Simulation summary

3R-copper indium oxide (at 6 GPa) was studied in DFT-LDA, where its volume per atom equals 12.8 Å³/atom. In the lab, CuInO2 (R-3m) at ambient pressure shows a volume of 13.60 Å³/atom (diffraction). Re (Fm-3m) was studied in r2SCAN meta-GGA, where its volume per atom equals 14.7 Å³/atom. In experiments on Re (P63/mmc), the volume is 14.71 Å³/atom (diffraction). Within DFT (PBEsol), cadmium(II) chloride (CdCl2) (Pnnm) (on the lattice of CaCl2) (remark: doubtful: a control may not isolate what it is meant to, or may not be quite as described) is found to have a shear modulus (VRH average) of 7.43 GPa and a Hill Young's modulus E_H of 19.38 GPa. Within WC, ordered AlAs0.5Sb0.5 (P-4m2) (at 4 GPa) is found to have a m_e* of 0.17 m0. Within DFT (PBEsol), RuRhAl2 (P4/mmm) (remark: without LO-TO splitting) is found to have a highest Γ-point phonon frequency of 355 cm^-1. Within DFT (PBE), palladium ditelluride (PdTe2) (P-3m1) (at 1 GPa) is found to have an electronic DOS in a window of about ±0.2 eV centered on the Fermi energy of 0.493 states/eV per atom and an average v_F of 6.483 10⁵ m/s. Within rev-vdW-DF2, VAlB (Cmcm) is found to have a theoretical band gap E_g of 0.00 eV. cubic indium(III) phosphide (F-43m) (-1.5% uniaxial strain along [001]) was studied in rev-vdW-DF2 (remark: doubtful: the gap is so narrow that the bands may be inverted), where its hole effective mass m_h* harmonically averaged over directions equals 0.065 m0. As measured, unstrained InP (zincblende, F-43m) has a hole mass of 0.6 m_e. Within r2SCAN meta-GGA, Ti (P6/mmm) (at 8 GPa) is found to have a volume per atom of 16.0 Å³/atom. Experimentally, Ti (P63/mmc) at ambient pressure has a volume of 17.64 Å³/atom (diffraction). Within PBE+D3(BJ), hexagonal InGaO3 (P63/mmc) (+1.6% uniaxial strain along [0001]) (remark: without LO-TO splitting) is found to have a highest Γ-point phonon frequency of 624 cm^-1. rutile-type iridium dioxide (at 1.5 GPa) was studied in DFT (PBEsol), where its electron-phonon resistivity at 300 K equals 7.8 uOhm cm. Experiment gives IrO2 (P42/mnm) at ambient pressure a resistivity of 50 μΩ cm (300 K). Within r2SCAN meta-GGA, VTaN2 (Imm2) is found to have a lowest optical-branch frequency at the BZ center (negative for an imaginary mode) of 282.9 cm^-1.